delta-MoN (P6₃mc, no. 186), -1% uniaxial strain along [0001] by GGA-PBE -> ⟨ε⊥⟩ 0.318 %
wurtzite AlP (P63mc) by r2SCAN0 -> calculated E_gap 3.58 eV; vs experiment: AlP (F-43m): band gap 2.45 eV (300 K, indirect absorption edge)
MoO₆Te, 2D slab by GGA-PBE -> density of states N(E) averaged over approximately EF ± 0.2 eV 0.129 states/eV per atom
ordered AlAs₀.₅Sb₀.₅ (Pmn2₁, no. 31), -4.5% uniaxial strain along [010], other dimensions held by PBE+D3(BJ) -> CBM effective mass 0.33 mₑ
Rb₃NaMg₄F₁₂ (rubidium sodium magnesium fluoride) (Im3̄m, no. 229), +2.25% biaxial strain in the (111) plane by HSE06@PBE -> calculated E_gap 8.61 eV
Ba₃ZrTi₂O₉ (barium zirconium titanium oxide) (P4/mmm, no. 123), +3% biaxial strain in the (100) plane, other dimensions held by HSE03 -> calculated E_gap 2.85 eV
ordered Zr₁.₅Ti₀.₅N (Amm2, no. 38) by GGA-PBE -> density of states N(E) averaged over approximately EF ± 0.4 eV 0.532 states/eV per atom
Cu₂CdSnO₄ (copper cadmium tin oxide) (P3̄m1, no. 164), +1.6% biaxial strain in the (11-20) plane, other dimensions held by GGA-PBE (remark: doubtful: the average over energy may be far from the value at the Fermi level itself, and can even change the other way) -> density of states N(E) averaged over approximately EF ± 0.2 eV 0.643 states/eV per atom
GaAl2As3 (P3m1) by GGA-PBEsol -> density 4.221 g cm⁻³, average nearest-neighbor distance 2.456 Å, lattice parameter a 4.015 Å, c lattice constant 9.818 Å, mean distance d_avg of the 4 nearest atoms from the As site 2.457 Å
LaGa₂ intermetallic (P6/mmm, no. 191), on the lattice of SrGa2 by GGA-PBEsol -> average nearest-neighbor distance 2.791 Å, mean distance d_avg of the 12 nearest atoms from the La site 3.419 Å
TiWAl₂ intermetallic (Cmmm, no. 65) by MACE-MPA-0 (machine-learned potential) (remark: without LO-TO splitting) -> ω_max(Γ) 292 cm^-1
TiTaRuCu intermetallic (P4mm, no. 99) by GGA-PBEsol -> density of states N(E) averaged over approximately EF ± 0.2 eV 0.590 states/eV per atom, avg. Fermi velocity vF 2.748 10⁵ m/s